First-principles data

PET-OMat-S (machine-learned potential) run on AuAgZn2 (Fm-3m, #225) finished: volume = 16 Å³/atom; vs expt.: volume = 15.60 Å³/atom (diffraction)
HSE06 run on AgAl4 (R-3m, #166), -1% uniaxial strain along [11-20] finished: volume = 16 Å³/atom
r2SCAN run on moissanite-6H (SiC), +1% biaxial strain in the (11-20) plane finished: volume = 11 Å³/atom; vs expt.: unstrained SiC (6-layer polytype, P63mc): volume = 10.36 Å³/atom (diffraction)
EAM (force field) run on D019 TiAl3 finished: volume = 17 Å³/atom
r2SCAN run on zinc-blende AlN finished: volume = 10 Å³/atom; vs expt.: AlN (P63mc): volume = 10.43 Å³/atom (diffraction)
SevenNet-0 (machine-learned potential) run on Ti4NbCo5 (P4/mmm, #123), at 1.5 GPa finished: volume = 13 Å³/atom
r²SCAN+rVV10 run on MgSc3FeCo (I4/mmm, #139) (remark: doubtful: the cells may be in different spin or electronic states, so their differences needn't come from the stated change) finished: volume = 18 Å³/atom
PBEsol run on ScAlRu2 (Fm-3m, #225) finished: volume = 14 Å³/atom
PET-MAD-S 1.6 (machine-learned potential) run on Ti6Cd2Cu (Fmmm), +1.5% uniaxial strain along [010] finished: volume = 17 Å³/atom
SevenNet-l3i5 (machine-learned potential) run on MgAgSe2O6 (C2/m), +1.2% uniaxial strain along [100] finished: volume = 16 Å³/atom
LDA run on InSnSb (F-43m, #216) finished: volume = 31 Å³/atom
r²SCAN-L run on HfTi2N2 (C2/m, #12) finished: volume = 12 Å³/atom
HISS run on Hf2V3Mn (R-3m, #166) finished: volume = 15 Å³/atom
LDA run on Na2HgS2 (I4/mmm) finished: volume = 24 Å³/atom
HSE06 run on beta-MoB (Cmcm, #63), +0.5% biaxial strain in the (010) plane finished: volume = 10 Å³/atom; vs expt.: unstrained MoB (I41/amd): volume = 10.23 Å³/atom (diffraction)
optB88-vdW run on Pb3Ge5 (Pmm2, #25) finished: volume = 31 Å³/atom
PET-OMat-S (machine-learned potential) run on Mg4ZnS5 (I-4m2, #119) finished: volume = 23 Å³/atom
TM run on Cu3S2 (R32, #155) finished: volume = 15 Å³/atom
HSEsol run on MgTaRuIr (F-43m) finished: volume = 15 Å³/atom
optB88-vdW run on Pb2MgSSe2 (Imm2), +0.75% uniaxial strain along [100] finished: volume = 26 Å³/atom
PET-OMat-S (machine-learned potential) run on Ag3VO4 (Imm2, #44) (remark: doubtful: it relaxed to a cell whose proportions differ from the given one's by over 8%) finished: volume = 16 Å³/atom; vs expt.: Ag3VO4 (C2/c): volume = 14.58 Å³/atom (100 K, diffraction)
HSEsol run on RaMgPH (P3m1), -1% biaxial strain in the (0001) plane finished: volume = 22 Å³/atom
AM05 run on BAl3N3P (Amm2) finished: volume = 11 Å³/atom
rigid-ion Morse (force field) run on α-Li2O finished: volume = 8 Å³/atom; vs expt.: volume = 8.22 Å³/atom (diffraction)